We ran B3LYP on rock-salt MgO (-3% uniaxial strain along [111]) and found that its computed smallest valence-to-conduction band gap at the same k-point is 6.693 eV. When unstrained MgO (Fm-3m) is measured, the band gap is 7.77 eV. When HgIn2Te4 (I-4) is calculated with PBEsol0, the computed smallest valence-to-conduction band gap at the same k-point is 1.725 eV. Measurements on HgIn2Te4 (I-4) find a band gap of 0.86 eV. We ran PBE on ScGaIn2N4 (I-4, tetragonal) (+1.6% biaxial strain in the (100) plane) and found that its computed smallest valence-to-conduction band gap at the same k-point is 1.717 eV. When ferroelectric orthorhombic ZrO2 (-1% biaxial strain in the (001) plane) is calculated with HSE06@PBE, the computed smallest valence-to-conduction band gap at the same k-point is 5.972 eV. When unstrained ZrO2 (monoclinic, P21/c) is measured, the smallest direct gap is 5.3 eV (electron energy loss spectroscopy). When Sc3C2Cl (P-3m1) is calculated with HSE06, the computed smallest valence-to-conduction band gap at the same k-point is 1.309 eV. We ran PBE+D3(BJ) on ZnBe2Cl6 (C222, orthorhombic) and found that its computed smallest valence-to-conduction band gap at the same k-point is 4.783 eV. When marcasite FeS2 (Pnnm) (+1% biaxial strain in the (001) plane) is calculated with GW (G0W0@PBEsol) (remark: doubtful: the step to a band edge, which was taken from another method's bands, may not hold here), the computed smallest valence-to-conduction band gap at the same k-point is 1.242 eV. When Cd4HgS5 (P3m1) (+0.8% uniaxial strain along [0001]) is calculated with PBEsol, the computed smallest valence-to-conduction band gap at the same k-point is 0.471 eV.